Computed values

1. HgCl2, freestanding sheet, at the lattice parameters of CdCl2: PBE0@PBE ionization potential 8.8 eV
2. SnGe in P63mc, no. 186: DFT-PBEsol volume per atom 29 Å^3/atom
3. beta-CsCl: DFT (LDA) CBM effective mass 0.38 m0
4. Fe3Pt2Ni3 in Pmmm, no. 47, sheared by +4.5% between the [100] and [010] axes: DFT-PBE density of states within about 0.2 eV of the Fermi energy 0.713 states/eV per atom, spin polarization ratio near the Fermi energy -50.08 %, largest single-site spin moment (m_max) 2.933 μ_B, energy difference ΔE with respect to the unstrained lattice 10.17 meV per atom, shear stress 5.657 GPa
5. Mo3P in I-42m, -2.25% uniaxial strain along [001], other dimensions held: PET-OMat-S (machine-learned potential) energy difference ΔE with respect to the unstrained lattice 9.032 meV per atom, uniaxial tensile stress (negative in compression) -9.187 GPa
6. Ti4SeS7, sheet: DFT (r2SCAN) vacuum work function 5.7 eV
7. SrAg2 in Fd-3m, no. 227: vdW-DF-cx volume per atom 23 Å^3/atom; vs measured: SrAg2 (Imma): volume = 25.57 Å³/atom (diffraction)
8. SnGeSSe, freestanding sheet: HSE06@PBE calculated lowest direct bandgap 1.553 eV